Compound, Symmetry, System, Method, Volume [Å³/atom], experiment
ordered Mo₀.₂₅W₀.₇₅S₂, "R3m, rhombohedral", -1.5% biaxial strain parallel to (0001), SevenNet-l3i5+D3(BJ) (machine-learned potential), 16.9, -
ZrGe₃O₈, "C2/m, monoclinic", -, DFT-PBEsol, 10.2, -
WMoS₂Te₂, "P6̄m2, hexagonal", -, rVV10, 22.3, -
lanthanum yttrium oxide (LaYO₃), "Pnma, orthorhombic", -, DFT (LDA), 14.6, -
hafnium tantalum carbide (HfTaC₂), "P4/mmm, tetragonal", -, r2SCAN+rVV10, 11.7, -
Ba2Sb, I4/mmm, -, DFT-PBEsol, 41.6, -
ferroselite (FeSe₂), -, -, DFT-PBEsol, 15.9, volume 16.58 Å³/atom (diffraction)
Sr2CaSn3O9, P4/mmm, at 4.5 GPa, CHGNet 0.3.0 (machine-learned potential), 13.4, -
zinc-blende ZnS, "F4̄3m, cubic", -, PBEsol+D3(BJ), 19.1, volume 20.51 Å³/atom (diffraction)
W₂Mo₂Se₃Te₅, "Pm, monoclinic", -0.75% biaxial strain parallel to (001), PBE+D3(BJ), 22.8, -
lead tin titanium oxide (Pb₂SnTiO₆), "P4/mmm, tetragonal", -, MACE-MPA-0 (machine-learned potential), 13.2, -
ordered WS₀.₅Se₁.₅, "P2/m, monoclinic", +2% biaxial strain parallel to (001), optB88-vdW, 21.4, -
Co2PdNiGe4, Pm, -, DFT-PBEsol, 13.6, -
Cs2LiInCl6, R-3m, +1.6% biaxial strain in the (0001) plane, PET-OMAD-S+D3(BJ) (machine-learned potential), 26.4, unstrained Cs2LiInCl6 (R-3m): volume 28.02 Å³/atom (diffraction)
Zn₂SnGeO₆, "C2/m, monoclinic", -, PET-MAD-S 1.6 (machine-learned potential), 11.3, -
cobalt hafnium niobium silicide (Co₄HfNbSi₄), "Cmmm, orthorhombic", -, DFT (r2SCAN), 12.9, -
ordered Hf₀.₇₅Ti₀.₂₅O₂, "I4̄2m, tetragonal", -, SevenNet-l3i5 (machine-learned potential), 11.1, -
Na₃SbO₄, "I4̄3m, cubic", -, DFT (r2SCAN), 13.3, Na3SbO4 (P2/c): volume 12.21 Å³/atom (diffraction)
B2 CsBr, -, -, PBE+D3(BJ), 39.9, -
Ta-Nb-Co-Cu compound TaNbCo₃Cu₃, "P6̄m2, hexagonal", -, DFT-PBEsol, 12.2, -
TaSi3C4, P3m1, -0.8% uniaxial strain along [11-20], PET-OMat-S (machine-learned potential), 11.4, -
V3AlC2, P63/mmc, -, DFT-PBEsol, 10.7, -
scandium copper aluminum oxide (ScCu₂AlO₄), "P3̄m1, trigonal", -, DFT (r2SCAN), 11.3, -
lanthanum boride (LaB₆), "Pm3̄m, cubic", under an applied pressure of 4 GPa, DFT (r2SCAN), 10.0, LaB6 (Pm-3m) at ambient pressure: volume 10.26 Å³/atom (diffraction)
ordered Si₀.₅Ge₀.₅, "Imm2, orthorhombic", -2% biaxial strain parallel to (001), GFN1-xTB (tight binding), 22.5, -
ordered HgS₀.₅Se₀.₅, "Cm, monoclinic", +0.8% biaxial strain parallel to (010), PET-OMAD-S (machine-learned potential), 27.2, -
scandium titanium nitride (Sc₃TiN₄), "Pm3̄m, cubic", +1.5% biaxial strain parallel to (110), PET-OMAD-S (machine-learned potential), 10.8, -
ordered Ga₀.₂₅In₀.₇₅Sb, "Amm2, orthorhombic", -, PET-OMat-S (machine-learned potential), 34.9, -
Mn-Co-Ni compound Mn₃Co₂Ni₇, "P2/m, monoclinic", -1.6% biaxial strain parallel to (001), DFT-PBEsol, 10.4, -
fluorite CaF₂, -, +1% biaxial strain parallel to (111), AM05, 13.7, "unstrained CaF2 (Fm-3m): volume 13.59 Å³/atom (298 K, diffraction)"
Ba2HfSnTe6, P-3m1, at 3 GPa, MACE-MPA-0 (machine-learned potential), 32.1, -
Ni-Co-Ag-Al compound Ni₂Co₃AgAl₆, "P3̄m1, trigonal", -, PET-OMat-S (machine-learned potential), 12.6, -